Task: estimate the r2SCAN result for MnTe (P63/mmc) (at 4 GPa).
Answer: magnetization M 0.00 Bohr magnetons per atom

Task: estimate the LDA result for Sn2TiNbO6 (P4/mmm) (remark: doubtful).
Answer: maximum site-projected spin moment 0.000 Bohr magnetons

Q: What does PBEsol give for SnGe3S2Se2 (Pm) (+2.4% uniaxial strain along [010], other dimensions held)?
A: The hole effective mass (harmonic mean over directions) is 0.658 m_0.

Experiment gives Si (Fd-3m) a shear modulus of 66.5 GPa, a Young's modulus of 161 GPa (polycrystal), a C11 of 165 GPa (diamond, Brillouin scattering of the LA mode), a C12 of 63.9 GPa (diamond cubic, single crystal, 300 K, picosecond acoustics phonon imaging) and a C44 of 79.62 GPa (diamond, 298 K, p-type, 410 ohm cm, ultrasound).
Q: What does SCC-DFTB (tight binding) give for diamond cubic Si (Fd-3m)?
A: The VRH shear modulus G is 61.96 GPa, the E_Hill is 153.5 GPa, the c11 is 158.5 GPa, the c12 is 67.41 GPa and the c44 is 76.16 GPa.

Task: estimate the PBE result for Hf2InC MAX phase (P63/mmc) (+3% biaxial strain in the (0001) plane).
Answer: strain component in the direction normal to (0001) -1.498 %

Task: estimate the PBE result for CaMn2Ga2 (I4/mmm, no. 139).
Answer: average volume per atom 18.4 Å3/atom

Q: What does PBE+D3(BJ) give for Sr2PbSnF8 (P4mm, no. 99)?
A: The average volume per atom is 16.3 Å3/atom.

Task: estimate the MACE-MPA-0 (machine-learned potential) result for GaAl2B3P6 (P3m1).
Answer: wavenumber of the lowest-lying optical phonon at the Brillouin zone centre (negative if imaginary) 57.37 1/cm

Task: estimate the r2SCAN result for MoNi4 (I4/m, no. 87) (remark: doubtful: it includes the strain energy of another functional's geometry).
Answer: formation energy from the elements -0.04 eV atom⁻¹

Q: What does MACE-MPA-0 (machine-learned potential) give for BaAl2ZrO6 (R32, no. 155)?
A: The average volume per atom is 11.2 Å3/atom.

Task: estimate the PBE+D3(BJ) result for YAl2BN4 (Amm2).
Answer: average volume per atom 13.6 Å3/atom

Q: What does PBE give for ordered Hf0.25Ti0.75O2 (Pm, no. 6) (+2% (001) biaxial strain)?
A: The hole effective mass (harmonic mean over directions) is 2.258 m_0.

Q: What does PBE give for Dy3Os6Ni2B6 (Fmmm)?
A: The lattice parameter a is 5.449 angstrom, the unit cell dimension b is 9.728 angstrom and the c is 16.96 angstrom.

Q: What does MACE-MPA-0 (machine-learned potential) give for GaAl2BN4 (Pmm2, no. 25) (remark: without LO-TO splitting)?
A: The maximum zone-center phonon frequency (no LO-TO splitting) is 954 1/cm.

Task: estimate the rSCAN result for Sc3Ta3Bi2 (Amm2, no. 38) (at 2 GPa).
Answer: density of states N(E) averaged over approximately E_F ± 0.2 eV 0.880 states/eV per atom

Task: estimate the SevenNet-l3i5 (machine-learned potential) result for Pb2OF5 (C2/m, no. 12).
Answer: incompressibility 34 GPa

Task: estimate the PBEsol result for WTaSe4 (P-6m2, no. 187).
Answer: density of states N(E) averaged over approximately E_F ± 0.2 eV 0.439 states/eV per atom

Q: What does PBEsol give for Na2NiCl4 (I41/amd) (+3% biaxial strain in the (001) plane)?
A: The strain component in the direction normal to (001) is -3.925 %.

Q: What does HSE06 give for ordered CdSe0.375Te0.625 (Pm, no. 6) (Pm ordered phase, 33% dissimilar pairs)?
A: The calculated VBM–CBM gap is 1.11 eV.

Task: estimate the PET-OMat-S (machine-learned potential) result for ordered Cd0.5Hg0.5S (P-4m2, no. 115) (at the lattice parameters of CdHgSe2).
Answer: c44 19.50 GPa, isotropic Poisson ratio (VRH) 0.244, polycrystalline longitudinal sound velocity 2.951 km s⁻¹, shear sound speed (polycrystalline) 1.717 km s⁻¹ and elastic Debye temperature θ_D 181.8 K

Q: What does LDA give for a free-standing 2D crystal of GeTe?
A: The calculated lowest direct bandgap is 0.785 eV.

Q: What does PBEsol give for Pt2AgZn (P4/mmm, no. 123)?
A: The average nearest-neighbor distance is 2.673 angstrom, the lattice parameter a is 2.821 angstrom, the c is 7.468 angstrom and the ⟨d⟩ from the Ag site to its 12 NNs is 2.837 angstrom.

As measured, SiO2 (amorphous, fused quartz fiber) at ambient pressure has a density of 2.2 g/cm³.
Task: estimate the PBE+D3(BJ) result for SiO2 (I4_1/amd, no. 141) (at 8 GPa).
Answer: crystallographic density D_x 3.961 g/cm3, average nearest-neighbor distance 1.757 angstrom and min. NN distance for Si 1.757 angstrom

Q: What does PBE give for ordered CdSe0.5Te0.5 (P3m1, no. 156)?
A: The lattice parameter a is 4.536 angstrom, the c is 7.425 angstrom, the crystallographic density D_x is 5.414 g/cm3 and the average nearest-neighbor distance is 2.736 angstrom.

Q: What does MACE-MPA-0 (machine-learned potential) give for ordered Si0.5Ge0.5 (P6_3mc, no. 186) (at the lattice parameters of SiSn)?
A: The incompressibility is 26 GPa.

Task: estimate the LDA+U result for Na2CoGaO4 (C2/m, no. 12) (uniaxial strain ∥ [010]: +2.4%).
Answer: calculated lowest direct bandgap 2.621 eV

Task: estimate the PET-OMAD-S (machine-learned potential) result for InGa5Sb2As4 (Pm, no. 6) (remark: without LO-TO splitting).
Answer: maximum zone-center phonon frequency (no LO-TO splitting) 245 1/cm

Q: What does PBEsol give for ordered Cd0.5Mg0.5Te (P3m1, no. 156) (+0.8% (0001) biaxial strain) (remark: doubtful)?
A: The static k value is 9.6.

Q: What does PET-OMat-S (machine-learned potential) give for Nb2MoRu9 (P4/mmm, no. 123)?
A: The VRH shear modulus G is 122.5 GPa, the E_Hill is 317.9 GPa, the c11 is 367.0 GPa, the c12 is 208.9 GPa, the c13 is 211.3 GPa and the c33 is 361.9 GPa.

Task: estimate the r2SCAN result for Zn2HfSiO6 (R3, no. 146).
Answer: calculated lowest direct bandgap 4.386 eV

Q: What does PBE give for MnFeNi6 (P4/mmm) (+1% biaxial strain in the (001) plane)?
A: The density of states N(E) averaged over approximately E_F ± 0.2 eV is 0.722 states/eV per atom, the spin polarization P close to the Fermi level is -43.13 %, the maximum site-projected spin moment is 3.381 Bohr magnetons, the E_strain is 1.494 meV per atom and the ⟨σ_∥⟩ (tension positive) is 2.236 GPa.

Experiment gives TiPO4 (Cmcm) a volume of 11.09 Å³/atom (diffraction).
Q: What does r2SCAN give for TiPO4 (Cmcm, no. 63)?
A: The average volume per atom is 10.7 Å3/atom.